First-principles data

B4As4S7 (space group P-1, triclinic) / r2SCAN+rVV10 / calculated density 3.06 g/cm³ / atomization energy per atom 4.23 eV per atom
Sr3Lu(BO3)3 (space group Cmc21, orthorhombic) / HSE / average volume per atom 12.7 Å^3/atom
YIn3Se6 (space group R3, rhombohedral) / r2SCAN+rVV10 / hydrogenic donor binding energy 3.6 meV / donor Bohr radius 93.9 Å / effective static dielectric constant seen by a point charge 21.6
Pt2Nb4N3 (space group R-3m, rhombohedral) / r²SCAN / shear elastic modulus 121 GPa / Young's modulus 318 GPa
Sc3Zr6Ga2Ge6Te (space group Pmmn, orthorhombic) / r²SCAN / calculated density 6.48 g/cm³ / ΔE vs. competing phases 30 meV/atom / atomization energy per atom 5.21 eV per atom / DOS(EF) 0.40 per eV per atom
SrHg3Ru4O12 (space group C2/m, monoclinic) / r²SCAN / average volume per atom 14.5 Å^3/atom
Y3NiSn3 (space group C2/m, monoclinic) / r²SCAN / bulk modulus K 78 GPa
NaAlTe2 (space group Fdd2, orthorhombic) / r2SCAN+rVV10 / ΔEf -0.81 eV per atom
Cd2Si2SbAs3 (space group P2221, orthorhombic) / r2SCAN+rVV10 / ΔEf -0.12 eV per atom
Tl23Ga(P2O7)6 (space group P31m, trigonal) / r²SCAN / calculated band gap Eg 2.29 eV
(02-1) Gd4NiHf2O12 surface (space group P-1, triclinic) / r²SCAN / adsorption energy of H2O calculated with this run's functional -0.86 eV
(20-21) ReAu5Bi3Sb3As6 surface (space group P-3, trigonal) / r²SCAN / surface energy γ 0.45 J m⁻²
SrLaAsS (space group R3m) / r2SCAN+rVV10 / shear elastic modulus 38 GPa / Young's modulus 93 GPa
(331) ThCu4Cd surface (space group F-43m, cubic) / r²SCAN / surface energy γ 1.60 J m⁻²
Sm2Te3O12 (space group P-3m1, trigonal) / r²SCAN / ΔEf -1.86 eV per atom
Cs2TeBrClF4 (space group P-1, triclinic) / r²SCAN / calculated density 3.83 g/cm³ / atomization energy per atom 3.32 eV per atom
(001) TiCuAg2 surface (space group P4/nmm, tetragonal), slab: large / r²SCAN / energy of oxygen adsorption with the regularized-restored SCAN (r²SCAN) functional 1.41 eV
ThNiGe2 (space group Cmcm), (131) surface, no spin / r²SCAN / surface energy γ 1.11 J m⁻²
Y3AlC3 (space group Pnma, orthorhombic) / r²SCAN / ΔEf -0.42 eV per atom
(10-10) LiVO2 surface (space group P63/mmc, hexagonal) / r²SCAN / surface energy γ 1.96 J m⁻²
2H-VTe2 (space group P63/mmc, hexagonal) / r2SCAN+rVV10 / average volume per atom 26.2 Å^3/atom; vs experimental value: VTe2 (C2/m): volume = 24.47 Å³/atom (diffraction)
MgGaSiN3 (space group P21, monoclinic) / HSE / average volume per atom 10.8 Å^3/atom
HfFeAl (space group Cmcm, orthorhombic) / r²SCAN / transport spin polarization (negative if minority spins dominate) 0.00 % / smallest unscreened plasma frequency for any polarisation direction 1.76 eV / intraband plasma frequency maximised over crystal directions 2.30 eV / ρ × λ 31.7 10⁻¹⁶ Ω m² / ρ × λ (best axis) 26.0 10⁻¹⁶ Ω m² / highest ρλ among the transport axes 38.6 10⁻¹⁶ Ω m²
BiTe (space group R-3m, rhombohedral) / r²SCAN / ΔEf -0.13 eV per atom; vs experimental value: BiTe (P-3m1): formation enthalpy = -34 kJ/mol (298 K, EMF of concentration cells)